DFT results

| Compound | Symmetry | Theory | Result | measured |
|---|---|---|---|---|
| ScMn2 | Fd-3m | PBEsol+DMFT | largest persistent d-electron local moment in the paramagnet 0.651 μB; largest instantaneous d-electron local moment 2.163 μB; effective mass enhancement 1.709 | - |
| C$_{28}$H$_{22}$O$_{2}$S$_{4}$ | P2$_{1}$/c | r2SCAN+rVV10 | atomic volume 10.5 Å3/atom | volume 10.96 Å³/atom (173 K, diffraction) |